Calculated properties

compound  symmetry  system  functional  calculated smallest direct gap [eV]  measured
LuSb2O4Cl  P4/mmm  under biaxial strain of +0.8% in the (100) plane  LC-ωPBE  7.025  -
HPbSeCl  C2/m  ε_biax = +3% in the (001) plane, all other strains zero  DFT-r2SCAN  2.138  -
Sc2S2Te  Immm  -  r2SCAN0  3.108  -
MgYNS  P4/mmm  -  DFT-PBEsol  0.843  -
SnSi7C8  R3m  -  DFT (LDA)  2.272  -
hafnium orthosilicate (HfSiO4)  I4_1/amd  shear strain of +3% between the [110] and [001] directions  RS-DDH  8.400  -
BaSrPb4Te6  C2/m  -3.6% uniaxial deformation along [010]  DFT-HSE06  1.877  -
YAlF6  Fm-3m  on the lattice of YGaF6  DFT-PBEsol  7.207  -
LuAlTa2O8  Imm2  -  HSE12  4.914  -
lithium zinc phosphate (LiZnPO4)  I-4  -  r2SCAN+D3(BJ)-ATM  5.832  -
magnesium germanium nitride (MgGeN2)  R-3m  ε_biax = +3% in the (10-10) plane, all other strains zero  N12  2.645  MgGeN2 (Pna21): band gap = 4.28 eV (film, optical transmittance)
Sr2AuAs  Fm-3m  keeping the Ba2AuAs lattice  DFT-HSE06  0.845  -